Computed values

formula	symmetry	method	remark	volume [Å³/atom]	observed
FeO	Fm-3m	PBE+U	-	11	volume 10.12 Å³/atom (298 K, diffraction)
rock salt ClRb	-	optB86b-vdW	-	35	volume 35.63 Å³/atom (diffraction)
cubic AsGa	-	vdW-DF3-opt2	-	23	volume 22.59 Å³/atom (diffraction)
α-MoNa2O4	-	PBE	-	14	volume 13.50 Å³/atom (298 K, diffraction)
Te3Tl2	Cc, No. 9	rev-vdW-DF2	-	35	volume 32.91 Å³/atom (diffraction)
Ba2O8V2Zn	P2_1/c, No. 14	RPBE	-	17	volume 15.12 Å³/atom (diffraction)
ClO3Rb	R3m, No. 160	LAK	-	17	volume 17.51 Å³/atom (diffraction)
antifluorite K2Se	-	revPBE+D3	-	37	volume 37.69 Å³/atom (diffraction)
WB4	P63/mmc	SCAN	-	8	-
Al2O4Zn spinel	-	rev-vdW-DF2	-	10	volume 9.44 Å³/atom (diffraction)
NiAs-type PbPt	-	PBEsol	-	22	volume 21.49 Å³/atom (diffraction)
ilmenite FeO3Ti	R-3, No. 148	BEEF-vdW	-	11	volume 10.53 Å³/atom (diffraction)
wulfenite (PbMoO4)	I41/a	BLYP	-	16	volume 14.88 Å³/atom (diffraction)
α-SSn	-	SCAN	-	25	volume 24.19 Å³/atom (diffraction)
Sr2InNbO6	P21/c	r2SCAN+rVV10	-	13	volume 13.35 Å³/atom (diffraction)
face-centered tetragonal In	-	rev-vdW-DF2	-	27	volume 25.49 Å³/atom (diffraction)
MgCu2-type Ni2Sc	-	r2SCAN0	-	14	volume 13.84 Å³/atom (diffraction)
cementite-type Pd3Si	-	HSE06	-	14	-
dimorphite (As4S3)	-	AM05	it relaxed far from the starting structure	65	volume 26.28 Å³/atom (diffraction)
B2 CoZr	Pm-3m, No. 221	B3LYP	-	17	volume 16.29 Å³/atom (diffraction)
α-GeTe	-	r2SCANh	-	28	GeTe (Fm-3m): volume 27.16 Å³/atom (diffraction)
zinc blende GaSb	-	PET-OMat (a learned potential that was trained on PBE), at its own relaxed structure and not DFT's	-	30	-
beta-Na2S2	-	r2SCAN	-	22	Na2S2 (R-3m): volume 26.23 Å³/atom (diffraction)
monoclinic GaSe2Tl	-	B3LYP	it relaxed far from the starting structure	32	volume 28.00 Å³/atom (diffraction)
B2 AlIr	Pm-3m, No. 221	RPBE	-	14	-
C15 Ir2Lu	-	r2SCAN+rVV10	-	17	volume 17.18 Å³/atom (diffraction)
A15 IrTi3	-	HSEsol	-	15	volume 15.64 Å³/atom (diffraction)
W18O49	P2/m	r2SCAN	-	13	volume 13.13 Å³/atom (diffraction)
AlB2-type CrB2	P6/mmm	BEEF-vdW	-	8	volume 7.82 Å³/atom (diffraction)
K2O9Si4	P6_3/m, No. 176	HSE06+D3	-	12	volume 12.00 Å³/atom (diffraction)
Cr5Ge3	I4/mcm, No. 140	vdW-DF-cx	-	12	-
Mn5Si3O12	Ia-3d	vdW-DF-cx	-	10	volume 10.40 Å³/atom (diffraction)